Computed values

Formula & Symmetry & System & Functional & Remark & Result & lab value \\
\hline
perovskite compound LaLuO3 & - & film orientation: (001), biaxial strain: +3%, SG: P21/m, axes: pseudocubic, a ≤ b & PBEsol & not checked against measurements & a-axis length 4.262 Å; lattice parameter b 4.262 Å; unit cell parameter c 4.047 Å; formula-unit volume 73.47 Å3; ⟨B–X–B⟩ angle (B = octahedral cation, X = bridging anion) 141.9 degrees; maximum deviation from 90° of the angles between lattice vectors 1.9 degrees & - \\
TiO2 in the rutile structure with Al on 2 of the Ti sites and 1 O site left vacant in 8 formula units & - & lowest-energy arrangement considered, +2% biaxial epitaxial strain, (001) film, space group Cm, No. 8, ideal rutile axes ordered a ≤ b & r²SCAN+rVV10 & not checked against measurements & a-axis length 4.625 Å; lattice parameter b 4.625 Å; unit cell parameter c 2.919 Å; formula-unit volume 31.20 Å3; maximum deviation from 90° of the angles between lattice vectors 1.7 degrees & - \\
wurtzite BeO doped with 50% Mg on the cation sites & - & cell and ions relaxed to zero stress, single Be24Mg24O48 SQS cell & HSE06 & not checked against measurements & cell length a 3.043 Å; c lattice parameter 4.541 Å & - \\
AlN with 33.3% cation-site Lu doping in the layered-hexagonal (h-BN-type) phase, layers held planar & - & on a wurtzite-phase (0001) template at +2% epitaxial strain, single quasirandom Al32Lu16N48 supercell & r²SCAN+rVV10 & not checked against measurements & cell length a 3.378 Å; c lattice parameter 4.580 Å & - \\
layered hexagonal phase of AlN with hafnium on 12.5% of the cation sites and a compensating cation-vacancy concentration of 4.17% of those sites, constrained to stay flat & - & cell and ions relaxed to zero stress, single Al40Hf6N48 SQS cell & LDA & not checked against measurements & cell length a 3.332 Å; c lattice parameter 4.193 Å & - \\
zinc blende Al0.75Sc0.25N with Si on 6.25% of the cation sites and compensating vacancies on 2.08% of the cation sites & - & stress-free, one quasi-random Al32Sc12Si3N48 cell & r²SCAN & not checked against measurements & cell length a 4.487 Å & - \\
Ta5Ga3 & I4/mcm & - & r²SCAN & - & cell length a 10.207 Å; unit-cell parameter c 5.096 Å & a = 10.22, c = 5.112 Å (single crystal, 293 K, single-crystal X-ray diffraction) \\
Ba-alloyed SrTiO3 perovskite with 4 Ba on the Sr sublattice per 8 formula units & - & one quasi-random cell, (111) film at +2% biaxial strain, space group Cc, pseudocubic axes a ≤ b ≤ c & r²SCAN+rVV10 & not checked against measurements; for one orientation of the dopants & a-axis length 3.989 Å; lattice parameter b 3.996 Å; unit cell parameter c 3.996 Å; formula-unit volume 63.65 Å3; ⟨B–X–B⟩ angle (B = octahedral cation, X = bridging anion) 171.6 degrees; maximum deviation from 90° of the angles between lattice vectors 1.1 degrees & - \\
CrB-type NbB & Cmcm & axes c < a < b & RPBE & - & cell length a 3.319 Å; lattice parameter b 8.797 Å; unit-cell parameter c 3.186 Å & a = 3.297, b = 8.722, c = 3.165 Å (on the paper's own axes) \\
polar orthorhombic (Pca21) Hf0.5Zr0.5O2 with La on 6.25% of the cation sites and compensating vacancies on 1.56% of the O sites & - & (111) film at +3% biaxial strain, one quasi-random Hf15Zr15La2O63 cell & r²SCAN & not checked against measurements & cell length a 5.350 Å; lattice constant b 5.172 Å; c lattice parameter 5.162 Å & - \\
SrNi2Ge & P63/mmc & - & PBEsol & - & cell length a 4.0782 Å; unit-cell parameter c 10.355 Å & - \\
wurtzite Al0.75Sc0.25N doped with 12.5% In on the cation sites & - & cell and ions relaxed to zero stress, single Al30Sc12In6N48 SQS cell & r²SCAN+rVV10 & not checked against measurements & cell length a 3.267 Å; c lattice parameter 5.110 Å & - \\